NaZn2 (#227) | PET-OMAD-S (machine-learned potential) (remark: without LO-TO splitting) | highest zone-center phonon 212 cm⁻¹
pyrite-type cobalt diselenide | DFT (PBEsol) (remark: without LO-TO splitting) | highest zone-center phonon 266 cm⁻¹
B2NP (#115) | PET-MAD-S 1.6+D3(BJ) (machine-learned potential) (remark: without LO-TO splitting) | highest zone-center phonon 1006 cm⁻¹
C2K2Pt (#164) | DFT (PBEsol) (remark: without LO-TO splitting) | highest zone-center phonon 1795 cm⁻¹; vs observed: highest zone-centre phonon 1840 cm⁻¹ (powder, Raman)